Simulation summary

[r²SCAN+D3(BJ)] C2H10N2Se5 [#18]: mean atomic volume = 14.7 Å³ per atom
[SOGGA11] AlB2-type BaGa2 [#191]: mean atomic volume = 31.1 Å³ per atom
[DFT (LDA)] antiperovskite Sr3SnO, -2% (001) biaxial strain: strain energy = 8.135 meV per atom, average in-plane stress (tensile positive) = -2.711 GPa
[rSCAN] Ni3Cu5 [#99]: electronic DOS in a window of about ±0.2 eV centered on the Fermi energy = 0.817 states/eV per atom
[r²SCAN+D3(BJ)] C12H6Te6 [C2/c]: mean atomic volume = 17.7 Å³ per atom
[PET-MAD-S 1.6 (machine-learned potential)] YZnAl [#44]: formation energy per atom = -0.54 eV atom⁻¹
[DFT-PBEsol] Sr [#229]: mean atomic volume = 50.9 Å³ per atom; vs measured: Sr (Fm-3m): volume 56.32 Å³/atom (diffraction)
[DFT (r2SCAN)] Sr3Cu2Fe2O5S2 [#139], +2% (001) biaxial strain, out-of-plane dimension fixed: electronic DOS in a window of about ±0.4 eV centered on the Fermi energy = 0.254 states/eV per atom, near-EF spin polarization = -41.88 %, largest local magnetic moment (spin contribution) = 3.969 Bohr magnetons, strain energy = 9.757 meV per atom, average in-plane stress (tensile positive) = 5.229 GPa
[MACE-MPA-0 (machine-learned potential)] palmierite-type Sr3V2O8, +1.5% axial strain in the [1-100] direction: mean atomic volume = 14.8 Å³ per atom; vs measured: unstrained Sr3V2O8 (R-3m): volume 14.10 Å³/atom (diffraction)
[SevenNet-0 (machine-learned potential)] BaPbSc4O8 [F-43m]: frequency of the lowest Γ-point optical mode (negative values denote imaginary frequencies) = 92.18 cm-1
[DFT (r2SCAN)] K2FeFCl4 [#123] (remark: not the ground state): formation energy per atom = -1.95 eV atom⁻¹
[PET-MAD-S 1.6+D3(BJ) (machine-learned potential)] Ag2In4BiSbS4 [C222] (remark: without LO-TO splitting): highest phonon wavenumber at q = 0 (without LO–TO splitting) = 283 cm-1
[DFT-PBEsol] NbVBr6 [Fm-3m]: mean atomic volume = 32.7 Å³ per atom
[PET-OMat-S (machine-learned potential)] CoPt2Cu3 [#47], +1.5% (001) biaxial strain: strain energy = 5.448 meV per atom, average in-plane stress (tensile positive) = 4.384 GPa
[DFT-PBEsol] Sr2MoAgO6 [#12]: electronic DOS in a window of about ±0.2 eV centered on the Fermi energy = 0.428 states/eV per atom
[DFT-PBEsol] Co2Ga3 [#164], -1% axial strain in the [0001] direction: mean atomic volume = 13.4 Å³ per atom